Simulation summary

rev-vdW-DF2 predicts that ZnPbGe4N2 in P-6m2 (remark: doubtful: it includes the strain energy of another functional's geometry) has a ΔE_f of 0.32 eV/atom.

mBJ predicts that ScAgSe2 in P-3m1 has an orientationally averaged effective hole mass (harmonic average) of 0.359 mₑ.

HSE06 predicts that La4PtPS2 in P2/m has an average DOS within approximately ±0.2 eV of the Fermi level of 0.510 states/eV per atom.

MACE-MPA-0 (machine-learned potential) gives Ir5Co2SiGe3 in P3m1 a ΔE_f of -0.05 eV/atom.

r2SCAN predicts that Gd3Pt2AuIn3 in P-62m (remark: without LO-TO splitting) has a maximum zone-center phonon frequency (no LO-TO splitting) of 155 cm-1.

PBEsol predicts that YCoNiAs2 in P4/nmm has a volume of 15.3 Å3/atom.

HSE06 predicts that Pb2Hg2S3Te in R3m has a calculated min. direct gap of 1.154 eV.

r2SCAN predicts that TaNb6WC4 in P3m1 (at 4 GPa) has a calculated bandgap energy of 0.00 eV.

PET-OMAD-S (machine-learned potential) predicts that Mg5PbSSe5 in R3 (remark: without LO-TO splitting) has a maximum zone-center phonon frequency (no LO-TO splitting) of 300 cm-1.

WC predicts that orthorhombic iron tetraboride has an average DOS within approximately ±0.2 eV of the Fermi level of 0.377 states/eV per atom.

GW (G0W0 from r2SCAN) gives MgZn5Se2Te4 in P3m1 a calculated bandgap energy of 2.00 eV.

PET-MAD-S 1.6+D3(BJ) (machine-learned potential) predicts that KO (potassium peroxide) in Cmce (under uniaxial strain of +0.75% in the [100] direction) has a volume of 18.4 Å3/atom. Measurements on unstrained KO (Cmce) find a volume of 19.10 Å³/atom (diffraction).